LAK run on In2Ga2P3As in R3m finished: theoretical E_g^dir = 1.043 eV
PBE run on AlP in P-6m2 finished: volume = 16.9 Å³/atom
rev-vdW-DF2 run on Sc2O2Se in I4/mmm, at 5 GPa finished: volume = 14.1 Å³/atom
r2SCAN run on LiH2N in I-4, at 2 GPa finished: directionally averaged hole effective mass (harmonic mean) = 4.013 m₀
PBE run on WRu in P-6m2 finished: lowest Γ-point phonon frequency excluding acoustic modes (imaginary reported as negative) = 115.7 cm-1
PBE+D3(BJ) run on BiSb3Se3Te3 in R3m (remark: doubtful: the gap is so narrow that the bands may be inverted) finished: average electron effective mass = 0.16 m₀
HSE06 run on ScPb2SbO6 in P4/mmm, biaxial ε_∥ = +1.2%, (100) plane finished: theoretical E_gap = 3.34 eV
LDA run on NiSb in F-43m finished: volume = 21.7 Å³/atom [measured: NiSb (P63/mmc): volume = 17.28 Å³/atom (diffraction)]